Calculated properties

Formula, Space group, Case, Method, Remark, Result, experiment
He (helium), Fm-3m, -, HISS, -, calculated VBM–CBM gap 21.73 eV, -
USnS, P4/nmm, -, MACE-MPA-0 (machine-learned potential), -, Voigt–Reuss–Hill shear modulus 52.69 GPa; Young's modulus (Voigt–Reuss–Hill average) 126.8 GPa; second-order elastic constant C11 149.9 GPa; second-order elastic constant C12 87.29 GPa; second-order elastic constant C13 17.29 GPa; second-order elastic constant C33 121.2 GPa, -
GaN4Y3, C2/m, -, PBEsol, -, electron band mass 0.27 m_0, -
orthorhombic barium metasilicate, -, -1.2% isotropic strain within the (001) plane, SCAN0, -, calculated VBM–CBM gap 7.43 eV, -
Pd2Si, I4/mmm, +1.12% shear deformation between [100] and [001], SCAN, doubtful, average Fermi velocity 8.268 10⁵ m/s, -
RbZnP, P-6m2, -, LDA, -, electron band mass 0.15 m_0, -
F2I2Rb2Sr, I4/mmm, -, SevenNet-0 (machine-learned potential), -, atomic volume 34.0 Å³/atom, -
Al2Fe3Mn, Cmmm, under 4 GPa pressure, PBEsol, -, atomic volume 11.0 Å³/atom, -
FeCoPtNi, Pmmm, +1.5% uniaxial strain along [010], vdW-DF, -, net magnetic moment μ 1.38 Bohr magnetons per atom, "unstrained FeCoPtNi (alloy, Fm-3m): saturation moment per atom 1.452 μB (50 K, isothermal magnetization)"
CrNbO3, R-3c, -, PBEsol, -, atomic volume 11.4 Å³/atom, -
AsCaLi2P, Fmm2, Fmm2 atomic arrangement, r2SCAN, -, E_f -0.95 eV per atom, -
BaCaOSb2Sr2, I4mm, -, MACE-MPA-0 (machine-learned potential), -, Voigt–Reuss–Hill shear modulus 21.92 GPa; Young's modulus (Voigt–Reuss–Hill average) 54.39 GPa; second-order elastic constant C11 72.31 GPa; second-order elastic constant C12 21.83 GPa; second-order elastic constant C13 20.22 GPa; second-order elastic constant C33 50.17 GPa, -